Calculated properties

Compound & Space group & Case & Functional & V/N [A^3/atom] & experiment \\
\hline
Ir2Ga5 & C2/c & - & r²SCAN & 16 & - \\
AgNiSn & F-43m & - & r²SCAN & 18 & - \\
Zr$_{2}$MnAg & P4/mmm & P = 7.5 GPa & HSE & 17 & - \\
Cd$_{4}$Sb$_{2}$Te & I4/mmm & - & r2SCAN+D3(BJ)-ATM+SOC & 32 & - \\
ZrAu2Al & P63/mmc & -1.6% biaxial strain in the (0001) plane & MACE-MPA-0 (machine-learned potential) & 18 & - \\
LaAlSe3 & R-3c & - & PBEsol+D3 & 23 & - \\
Pb$_{3}$S$_{2}$Te & Immm & - & B3PW91 & 30 & - \\
MoNbC2 & P-6m2 & at 5 GPa & r²SCAN & 11 & - \\
zinc-blende CdSe & - & - & PET-OMAD-S (machine-learned potential) & 28 & CdSe (P63mc): volume 28.05 Å³/atom (diffraction) \\
YLu$_{2}$Sc$_{3}$Pd$_{6}$ & Immm & ε_[001] = +0.5%, uniaxial & GGA-PBEsol & 19 & - \\
coesite (SiO$_{2}$) & - & biaxially strained by -2% in the (100) plane & SevenNet-0 (machine-learned potential) & 12 & unstrained SiO2 (C2/c): volume 11.39 Å³/atom (diffraction) \\
As4Se2S3 & C2/c & -2.4% uniaxial strain along [100] & rev-vdW-DF2 & 25 & - \\
AgGaSeSO$_{8}$ & Cm & - & GGA-PBEsol & 13 & - \\
Ta$_{2}$Co & I4/mcm & ε_[110] = +1.5%, uniaxial & GGA-PBEsol & 15 & unstrained Ta2Co (I4/mcm): volume 15.49 Å³/atom (diffraction) \\
MgVO$_{3}$ & Cmcm & - & MACE-MPA-0 (machine-learned potential) & 15 & MgVO3 (Cmmm): volume 13.88 Å³/atom (diffraction) \\
zinc-blende SiGe & F-43m & - & GGA-PBEsol & 21 & - \\
KS$_{8}$ & C2/m & P = 1.5 GPa & r²SCAN & 25 & - \\
HfNbCPb & P$\bar{3}$m1 & - & GGA-PBEsol & 17 & - \\
Mg5Pd4Co & P4/mmm & - & EAM (force field) & 18 & - \\
HfTiCoIn & P4mm & ε_[110] = -1%, uniaxial & SevenNet-l3i5 (machine-learned potential) & 18 & - \\
B2 RuGa & Pm-3m & - & TM & 13 & volume 13.64 Å³/atom (diffraction) \\
Hf$_{6}$CN$_{2}$ & P$\bar{3}$1m & - & HSE & 16 & - \\
Cu2Cr3VS8 & R-3m & - & SevenNet-0 (machine-learned potential) & 17 & - \\
La$_{4}$IrRh$_{3}$Au$_{2}$ & Cm & ε_[100] = +0.75%, uniaxial & HSE & 23 & - \\
TaNbWMo & P4222 & - & r²SCAN & 17 & - \\
MoMnAs & F-43m & - & PET-OMat-S (machine-learned potential) & 15 & - \\
Pd5SnGa & P4/mmm & - & GGA-PBEsol & 16 & - \\
YCo3 & R-3m & +0.8% uniaxial strain along [0001] & MACE-MPA-0 (machine-learned potential) & 15 & unstrained YCo3 (R-3m): volume 14.77 Å³/atom (diffraction) \\
Ni$_{3}$CuAl$_{6}$ & P3m1 & - & EAM (force field) & 16 & - \\
RuZrN$_{2}$ & C2/m & - & PET-OMat-S (machine-learned potential) & 11 & - \\
Cd2Zn4Se3S3 & P1 & - & r²SCAN & 23 & - \\
CaLa$_{3}$Rh$_{2}$Si$_{2}$ & P1 & - & r²SCAN & 25 & - \\